{"formula": "monoclinic C1 N2 Ti2 V1", "sg": "C2/m, monoclinic", "case": "ordered, space group C2/m", "xc": "DFT-PBEsol", "density [g/cm³]": 5.622, "mean distance to the nearest neighbour [Å]": 2.060, "lattice constant a [Å]": 5.131, "lattice constant b [Å]": 8.868, "lattice constant c [Å]": 5.138, "β of the conventional cell [°]": 109.4}
{"formula": "WZr3SeTe7", "sg": "Pm", "xc": "r²SCAN+rVV10", "density [g/cm³]": 6.740, "mean distance to the nearest neighbour [Å]": 2.794, "lattice constant a [Å]": 6.680, "lattice constant b [Å]": 3.816, "lattice constant c [Å]": 14.01, "β of the conventional cell [°]": 99.43}
{"formula": "NbMo3", "sg": "Cmmm", "xc": "DFT-r2SCAN", "density [g/cm³]": 9.765, "mean distance to the nearest neighbour [Å]": 2.722, "lattice constant a [Å]": 3.180, "lattice constant b [Å]": 4.518, "lattice constant c [Å]": 9.014, "mean distance from the Nb site to its 8 nearest neighbours [Å]": 2.785}
{"formula": "orthorhombic Ba1 Ge1 O6 Zr2", "sg": "Pmm2, orthorhombic", "xc": "DFT-PBE", "density [g/cm³]": 5.435, "mean distance to the nearest neighbour [Å]": 2.139, "lattice constant a [Å]": 4.198, "lattice constant b [Å]": 8.361, "lattice constant c [Å]": 4.251, "mean distance from the Ge site to its 4 nearest neighbours [Å]": 2.209}
{"formula": "orthorhombic B2 N3 Sc1", "sg": "Cmcm, orthorhombic", "xc": "r²SCAN+rVV10", "density [g/cm³]": 3.271, "mean distance to the nearest neighbour [Å]": 1.567, "lattice constant a [Å]": 2.687, "lattice constant b [Å]": 15.66, "lattice constant c [Å]": 5.239, "mean distance from the Sc site to its 3 nearest neighbours [Å]": 2.012}
{"formula": "TaVMoP3", "sg": "P-6", "xc": "DFT-PBEsol", "density [g/cm³]": 8.207, "mean distance to the nearest neighbour [Å]": 2.416, "lattice constant a [Å]": 5.540, "lattice constant c [Å]": 3.203, "mean distance from the V site to its 6 nearest neighbours [Å]": 2.387}
{"formula": "trigonal ordered HfS1.5Se0.5", "sg": "P3m1, trigonal", "xc": "PBE+D3(BJ)", "density [g/cm³]": 6.541, "mean distance to the nearest neighbour [Å]": 2.558, "lattice constant a [Å]": 3.631, "lattice constant c [Å]": 23.66, "mean distance from the Hf site to its 6 nearest neighbours [Å]": 2.569}
{"formula": "Ga4Se3Te3", "sg": "C2", "xc": "DFT-PBEsol", "density [g/cm³]": 5.383, "mean distance to the nearest neighbour [Å]": 2.489, "lattice constant a [Å]": 12.09, "lattice constant b [Å]": 7.059, "lattice constant c [Å]": 7.639, "β of the conventional cell [°]": 121.8}
{"formula": "hexagonal ZrRuAs", "xc": "DFT-PBEsol", "density [g/cm³]": 9.188, "mean distance to the nearest neighbour [Å]": 2.594, "lattice constant a [Å]": 6.558, "lattice constant c [Å]": 3.890, "mean distance from the Zr site to its 15 nearest neighbours [Å]": 3.044, "expt.": "a = 6.586, c = 3.891 Å"}
{"formula": "Ba3TaRu2O9", "sg": "P4/mmm", "xc": "DFT-PBE", "remark": "not the ground state", "density [g/cm³]": 7.670, "mean distance to the nearest neighbour [Å]": 2.170, "lattice constant a [Å]": 4.068, "lattice constant c [Å]": 12.29, "mean distance from the Ru site to its 6 nearest neighbours [Å]": 2.051}
{"formula": "CoSe", "sg": "P63/mmc", "xc": "DFT-PBEsol", "density [g/cm³]": 8.213, "mean distance to the nearest neighbour [Å]": 2.415, "lattice constant a [Å]": 3.551, "lattice constant c [Å]": 5.105, "mean distance from the Co site to its 8 nearest neighbours [Å]": 2.450, "expt.": "density = 7.65 g/cm³ (NiAs type), a = 3.621, c = 5.289 Å (NiAs type)"}
{"formula": "elpasolite Cs2LiYCl6", "sg": "Fm-3m", "case": "-1% uniaxial strain along [110]", "xc": "DFT-r2SCAN", "density [g/cm³]": 3.318, "mean distance to the nearest neighbour [Å]": 2.820, "shortest distance from Y to its first shell of neighbours [Å]": 2.631, "longest distance from Y to its first shell of neighbours [Å]": 2.635, "mean transverse strain [%]": 0.267, "expt.": "unstrained Cs2LiYCl6 (Fm-3m): density = 3.31 g/cm³"}
{"formula": "ZrRuSi2", "sg": "P4/mmm", "xc": "DFT-PBE", "density [g/cm³]": 6.749, "mean distance to the nearest neighbour [Å]": 2.767, "lattice constant a [Å]": 3.998, "lattice constant c [Å]": 3.825, "mean distance from the Ru site to its 12 nearest neighbours [Å]": 2.787}
{"formula": "trigonal C2 Nb1 Si1", "sg": "P3m1, trigonal", "xc": "DFT-PBEsol", "density [g/cm³]": 4.962, "mean distance to the nearest neighbour [Å]": 1.957, "lattice constant a [Å]": 3.201, "lattice constant c [Å]": 16.41, "mean distance from the Nb site to its 4 nearest neighbours [Å]": 2.065}
{"formula": "trigonal ordered Si0.125Ge0.875", "sg": "P3m1, trigonal", "xc": "DFT-PBE", "density [g/cm³]": 4.767, "mean distance to the nearest neighbour [Å]": 2.462, "lattice constant a [Å]": 4.036, "lattice constant c [Å]": 13.25, "mean distance from the Si site to its 4 nearest neighbours [Å]": 2.448}
{"formula": "cubic Co1 Fe1 Nb1 Si1", "sg": "F-43m, cubic", "case": "-3% uniaxial deformation along [110]", "xc": "DFT-PBEsol", "density [g/cm³]": 8.089, "mean distance to the nearest neighbour [Å]": 2.469, "shortest distance from Fe to its first shell of neighbours [Å]": 2.469, "longest distance from Fe to its first shell of neighbours [Å]": 2.542, "mean transverse strain [%]": 1.125}
{"formula": "cubic Ag1 P3", "sg": "Pm-3m, cubic", "xc": "DFT-PBE", "density [g/cm³]": 5.113, "mean distance to the nearest neighbour [Å]": 2.846, "lattice constant a [Å]": 4.025, "mean distance from the P site to its 12 nearest neighbours [Å]": 2.846, "expt.": "Ag1 P3 (phase not stated): density = 3.881 g/cm³"}
{"formula": "tetragonal Er1 Pt2 Si2", "sg": "I4/mmm, tetragonal", "xc": "DFT-PBEsol", "density [g/cm³]": 12.17, "mean distance to the nearest neighbour [Å]": 2.531, "lattice constant a [Å]": 4.109, "lattice constant c [Å]": 9.920, "mean distance from the Er site to its 16 nearest neighbours [Å]": 3.175}
{"formula": "monoclinic C1 Nb2 O2 Ta1", "sg": "Cm, monoclinic", "xc": "DFT-PBE", "density [g/cm³]": 9.982, "mean distance to the nearest neighbour [Å]": 2.234, "lattice constant a [Å]": 7.862, "lattice constant b [Å]": 2.969, "lattice constant c [Å]": 5.946, "β of the conventional cell [°]": 100.0}
{"formula": "monoclinic Ge1 Mg1 O2", "sg": "P21/m, monoclinic", "xc": "DFT-PBEsol", "density [g/cm³]": 3.981, "mean distance to the nearest neighbour [Å]": 1.927, "lattice constant a [Å]": 4.718, "lattice constant b [Å]": 3.155, "lattice constant c [Å]": 7.311, "β of the conventional cell [°]": 98.77}
{"formula": "monoclinic Mg1 O6 Sn2 Zn1", "sg": "Cm, monoclinic", "xc": "DFT-PBE", "density [g/cm³]": 4.886, "mean distance to the nearest neighbour [Å]": 2.007, "lattice constant a [Å]": 11.47, "lattice constant b [Å]": 3.264, "lattice constant c [Å]": 8.605, "β of the conventional cell [°]": 116.8}
{"formula": "hexagonal cobaltous sulfide", "xc": "DFT-PBEsol", "density [g/cm³]": 6.351, "mean distance to the nearest neighbour [Å]": 2.285, "lattice constant a [Å]": 3.305, "lattice constant c [Å]": 5.029, "mean distance from the Co site to its 6 nearest neighbours [Å]": 2.285, "expt.": "density = 5.45 g/cm³ (sulfur-rich CoS1+x, x = 0.04-0.13), a = 3.374, c = 5.187 Å (NiAs type, 298 K)"}
{"formula": "orthorhombic ordered NiIn0.5Al1.5", "sg": "Fmm2, orthorhombic", "xc": "DFT-PBEsol", "density [g/cm³]": 5.857, "mean distance to the nearest neighbour [Å]": 2.505, "lattice constant a [Å]": 4.986, "lattice constant b [Å]": 8.594, "lattice constant c [Å]": 8.288, "mean distance from the Ni site to its 10 nearest neighbours [Å]": 2.529}
{"formula": "cubic Al (aluminium)", "sg": "Ia-3d, cubic", "xc": "DFT-PBE", "density [g/cm³]": 1.896, "mean distance to the nearest neighbour [Å]": 2.557, "lattice constant a [Å]": 7.231, "mean distance from the Al site to its 4 nearest neighbours [Å]": 2.700, "expt.": "Al (cubic, Fm-3m): density = 2.702 g/cm³"}
{"formula": "orthorhombic Mo1 Ni2 Ru1", "sg": "Pmmm, orthorhombic", "xc": "DFT-PBEsol", "density [g/cm³]": 10.60, "mean distance to the nearest neighbour [Å]": 2.524, "lattice constant a [Å]": 2.591, "lattice constant b [Å]": 3.740, "lattice constant c [Å]": 5.084, "mean distance from the Ru site to its 12 nearest neighbours [Å]": 2.587}
{"formula": "orthorhombic Co1 N3 Th2", "sg": "Immm, orthorhombic", "xc": "DFT-r2SCAN", "density [g/cm³]": 11.11, "mean distance to the nearest neighbour [Å]": 2.133, "lattice constant a [Å]": 3.544, "lattice constant b [Å]": 3.799, "lattice constant c [Å]": 12.55, "mean distance from the Co site to its 4 nearest neighbours [Å]": 1.982}
{"formula": "orthorhombic V1 Zr1", "sg": "Cmmm, orthorhombic", "xc": "DFT-PBE", "remark": "not the ground state", "density [g/cm³]": 6.475, "mean distance to the nearest neighbour [Å]": 2.790, "lattice constant a [Å]": 3.430, "lattice constant b [Å]": 4.831, "lattice constant c [Å]": 4.401, "mean distance from the Zr site to its 8 nearest neighbours [Å]": 2.876}
{"formula": "hexagonal Al1 As3 Sc2", "sg": "P-6m2, hexagonal", "xc": "DFT-PBEsol", "density [g/cm³]": 4.787, "mean distance to the nearest neighbour [Å]": 2.694, "lattice constant a [Å]": 3.784, "lattice constant c [Å]": 9.556, "mean distance from the Sc site to its 6 nearest neighbours [Å]": 2.719}
{"formula": "monoclinic La1 O6 Sc1 Ti2", "sg": "Cm, monoclinic", "xc": "DFT-PBEsol", "density [g/cm³]": 5.201, "mean distance to the nearest neighbour [Å]": 2.012, "lattice constant a [Å]": 5.624, "lattice constant b [Å]": 5.459, "lattice constant c [Å]": 7.818, "β of the conventional cell [°]": 92.19}
{"formula": "ZrLi", "sg": "P4/nmm", "xc": "DFT-r2SCAN", "density [g/cm³]": 3.746, "mean distance to the nearest neighbour [Å]": 2.994, "lattice constant a [Å]": 3.137, "lattice constant c [Å]": 8.843, "mean distance from the Li site to its 14 nearest neighbours [Å]": 3.292}
{"formula": "orthorhombic F6 Hg2 Mg2 O1", "sg": "Pmmn, orthorhombic", "xc": "DFT-PBEsol", "density [g/cm³]": 6.832, "mean distance to the nearest neighbour [Å]": 2.041, "lattice constant a [Å]": 6.657, "lattice constant b [Å]": 7.609, "lattice constant c [Å]": 5.564, "mean distance from the Hg site to its 7 nearest neighbours [Å]": 2.425}
{"formula": "Pb2FeNbO6", "sg": "P4/mmm", "xc": "DFT-r2SCAN", "density [g/cm³]": 8.523, "mean distance to the nearest neighbour [Å]": 2.121, "lattice constant a [Å]": 3.987, "lattice constant c [Å]": 8.081, "mean distance from the Pb site to its 12 nearest neighbours [Å]": 2.841, "expt.": "PbNb0.5Fe0.5O3 (alloy, rhombohedral perovskite, R3m): density = 8.47 g/cm³ (ceramic, 298 K, X-ray density, X-ray diffraction)"}